First-principles data

- WTiS2Se2 [P-6m2], -2.4% biaxial strain in the (0001) plane: optB88-vdW (remark: doubtful: the average over energy may be far from the value at the Fermi level itself, and can even change the other way) DOS near E_F (about ±0.2 eV) 0.328 states/eV per atom
- Sr5Ag [P4/mmm], (100) in-plane biaxial strain of +1%: r2SCAN DOS near E_F (about ±0.2 eV) 1.106 states/eV per atom, strain energy per atom 1.349 meV atom⁻¹, average in-plane stress (σ_xx + σ_yy)/2 (tensile > 0) 0.352 GPa
- NbCrN [P4/nmm], under uniaxial strain of +1% in the [110] direction, other dimensions fixed: r2SCAN+rVV10 DOS near E_F (about ±0.2 eV) 0.371 states/eV per atom
- CoAgSn2 [P-3m1]: rSCAN DOS near E_F (about ±0.2 eV) 0.608 states/eV per atom, average electron speed at the Fermi level 5.790 10⁵ m/s
- MnFeCoNi5 [P4/mmm]: r2SCAN DOS near E_F (about ±0.2 eV) 0.589 states/eV per atom, spin polarization near E_F -50.97 %, maximum spin magnetic moment on a single atom 3.574 Bohr magnetons
- RhNi7 [Fm-3m]: PBEsol DOS near E_F (about ±0.2 eV) 1.715 states/eV per atom, spin polarization near E_F -61.86 %, maximum spin magnetic moment on a single atom 0.759 Bohr magnetons
- Ca2Pt2In [C2/c], (100) in-plane biaxial strain of +1.5%: MS-PBEl DOS near E_F (about ±0.2 eV) 0.344 states/eV per atom
- Ti5Al [Cmmm], (001) in-plane biaxial strain of +1.6%: PBEsol (remark: doubtful: the average over energy may be far from the value at the Fermi level itself, and can even change the other way) DOS near E_F (about ±0.2 eV) 1.276 states/eV per atom
- Ta3Ru4Cu [Pmmm], uniaxial strain ∥ [001]: +2%: r2SCAN DOS near E_F (about ±0.2 eV) 0.296 states/eV per atom, strain energy per atom 4.604 meV atom⁻¹, uniaxial stress σ (positive in tension) 5.068 GPa
- MoPd4 [I4/mmm]: r2SCAN DOS near E_F (about ±0.2 eV) 0.918 states/eV per atom
- BaIn6Al2 [P4/mmm]: AM05 (remark: doubtful) DOS near E_F (about ±0.2 eV) 0.601 states/eV per atom
- Ru2PtNiAl4 [P4mm], fixed Ru2CoNiAl4 cell: r2SCAN DOS near E_F (about ±0.2 eV) 0.346 states/eV per atom, G_VRH 121.7 GPa, polycrystalline Young's modulus (Hill) 315.3 GPa, stiffness matrix element C11 377.8 GPa, stiffness matrix element C12 210.3 GPa, stiffness matrix element C13 180.4 GPa
- Ti4TaAl5 [P4/mmm], (001) in-plane biaxial strain of +0.8%: SCAN+rVV10 DOS near E_F (about ±0.2 eV) 0.709 states/eV per atom
- MnP-type nickel monosilicide [Pnma], shear strain of +5.4% between the [001] and [100] directions: LDA DOS near E_F (about ±0.2 eV) 0.277 states/eV per atom
- MnHg3Se4 [P-43m]: PBEsol DOS near E_F (about ±0.2 eV) 0.063 states/eV per atom, spin polarization near E_F 62.92 %, G_VRH 13.57 GPa, polycrystalline Young's modulus (Hill) 37.49 GPa, stiffness matrix element C11 62.95 GPa, stiffness matrix element C12 47.74 GPa
- Mn4Pt2LiCu [C222]: BEEF-vdW DOS near E_F (about ±0.2 eV) 0.518 states/eV per atom, spin polarization near E_F 3.08 %, maximum spin magnetic moment on a single atom 3.585 Bohr magnetons
- BaIrBi2 [Cmcm]: optPBE-vdW DOS near E_F (about ±0.2 eV) 0.493 states/eV per atom
- AgCu3Au3 [I4mm]: MS1 DOS near E_F (about ±0.2 eV) 0.288 states/eV per atom
- TaMo2B2 [P4/mbm], (001) in-plane biaxial strain of +0.8%: MVS DOS near E_F (about ±0.2 eV) 0.489 states/eV per atom
- PtCoNiSi6 [Imm2]: PBEsol DOS near E_F (about ±0.2 eV) 0.152 states/eV per atom
- cadmium germanium phosphide [P-4m2], fixed CdSnP2 cell: PBEsol DOS near E_F (about ±0.2 eV) 0.148 states/eV per atom
- In2AuSb [Amm2]: OFR2 DOS near E_F (about ±0.2 eV) 0.361 states/eV per atom, average electron speed at the Fermi level 8.344 10⁵ m/s
- TiNi2 [Immm]: PBEsol+SOC DOS near E_F (about ±0.2 eV) 0.672 states/eV per atom
- gamma′-trinickel aluminide, (001) in-plane biaxial strain of +2%: HSE06 DOS near E_F (about ±0.2 eV) 0.222 states/eV per atom, spin polarization near E_F 15.61 %, maximum spin magnetic moment on a single atom 0.603 Bohr magnetons [experiment: unstrained Ni3Al (cubic Cu3Au type (L1_2), Pm-3m): ordered moment 0.075 μB (for Ni, magnetisation)]